Computed values

Calculations on Zn2CdTe3 [P3m1] with HSE06 hybrid DFT yield a calculated smallest direct gap of 1.727 eV.

With DFT (PBEsol), we obtain for Pb2AlTaO6 [Fm-3m] (-3% biaxial strain in the (001) plane) a calculated smallest direct gap of 2.312 eV.

With vdW-DF-cx, we obtain for In2Al2NP3 [Pmm2] (+1.5% uniaxial strain along [010]) a calculated smallest direct gap of 0.266 eV.

Calculations on Bi2Na2O2SSe [P4mm] (under uniaxial strain of +1.5% in the [001] direction, other dimensions fixed) with r2SCAN meta-GGA yield a calculated smallest direct gap of 1.671 eV.

With DD-RSH-CAM, we obtain for CdTe [R3m] a calculated smallest direct gap of 1.849 eV. In the lab, CdTe (zinc blende, F-43m) shows a band gap of 1.5 eV.

With HSE06 hybrid DFT, we obtain for ScRb2CsP2O8 [P-3m1] a calculated smallest direct gap of 6.294 eV.

With HSE06 hybrid DFT, we obtain for RbLiBr2 [R-3m] a calculated smallest direct gap of 5.291 eV.

Calculations on ordered Rb0.5K1.5ZnAsH [Pm] (under uniaxial strain of -3.6% in the [001] direction, other dimensions fixed) with M06-SX yield a calculated smallest direct gap of 2.598 eV.

With r2SCAN+D4, we obtain for Ga8NP7 [P-4m2] a calculated smallest direct gap of 0.983 eV.

With DD-r2SCANH, we obtain for CuAu-ordered In0.5Ga0.5P [P-4m2] a calculated smallest direct gap of 1.812 eV. In the lab, In0.5Ga0.5P (alloy, F-43m) shows a band gap of 1.9 eV (295 K).

Calculations on Be2SnSiAs4 [I-4] with evGW0@r2SCAN yield a calculated smallest direct gap of 1.649 eV.

Calculations on LiGaS2 [P-4m2] (on the lattice of LiInS2) with DFT-LDA yield a calculated smallest direct gap of 1.325 eV. Measurements on unstrained LiGaS2 (Pna21) find a band gap of 3.93 eV (300 K, optical absorption).